crystal, space group, functional, cell volume per atom [A^3/atom], lab value
NaCs₂SbSe₄, #121, r²SCAN+rVV10, 34.5, -
LiYZn4, Cmmm, PBEsol, 16.3, -
Au₂SrRbSb₂, #164, r²SCAN+rVV10, 30.9, -
SrThAs2, R-3m, r2SCAN, 29.7, -
Ir₂Ca₂Ge, #71, r²SCAN+rVV10, 20.2, -
Zn₃Te₂I₂, #115, r²SCAN+D4, 32.1, -
RhHf, #221, r2SCAN, 17.2, volume 16.80 Å³/atom (diffraction)
Th₂BeO₄Se, #57, HSE06, 14.3, -